DFT results

| compound | symmetry | system | experiment | functional | remark | result |
|---|---|---|---|---|---|---|
| Zn2GeSiAs4 | I-42m | - | - | LAK | doubtful: it includes the strain energy of another functional's geometry | formation energy -0.22 eV/atom |
| ScAg2BiS4 | P2/m | - | - | PBEsol | - | bulk modulus K 78 GPa |
| Co2PdPt4 | I4mm | - | - | PBEsol | - | crystal density 17.28 g/cm3; mean NN distance 2.624 Å; unit-cell edge length a 2.699 Å; c-axis length 26.51 Å; ⟨d⟩ from the Pt site to its 12 NNs 2.720 Å |
| C7H5Br2NO2 | P-1 | pressurized to 4.5 GPa | C7H5Br2NO2 (P-1) at ambient pressure: volume 12.35 Å³/atom (293 K, diffraction) | rVV10 | doubtful: it relaxed to a cell whose proportions differ from the given one's by over 8% | mean atomic volume 10.1 Å³ per atom |
| LuRuZn4 | F-43m | - | - | revTPSS | - | density of states N(E) averaged over approximately EF ± 0.2 eV 0.613 states/eV per atom |
| Nb4PbC2 | R-3m | - | - | PBEsol | - | density of states N(E) averaged over approximately EF ± 0.2 eV 0.644 states/eV per atom |
| ordered MgGe0.5Si0.5O3 | Cc | -1.2% [001] uniaxial strain | - | r2SCAN | - | mean atomic volume 10.4 Å³ per atom |
| TiPt2S3Se3 | P3m1 | (0001)-plane biaxial strain: -1.6% | - | r2SCAN+D3(BJ) | - | mean atomic volume 20.3 Å³ per atom |
| PbN3Br | P21/m | - | - | PBEsol | without LO-TO splitting | maximum zone-center phonon frequency (no LO-TO splitting) 2152 cm-1 |
| Nb3GaN | Cmcm | -0.8% biaxial strain in the (001) plane | - | r2SCAN+SOC | - | density of states N(E) averaged over approximately EF ± 0.2 eV 0.468 states/eV per atom |
| CsBrCl2 (caesium dichlorobromide) | P6_3/mmc | - | - | PBEsol | - | me* 1.50 mₑ |
| ordered Hg0.75Zn0.25S0.25Te0.25Se0.5 | Amm2 | - | - | B1WC | - | mean atomic volume 27.4 Å³ per atom |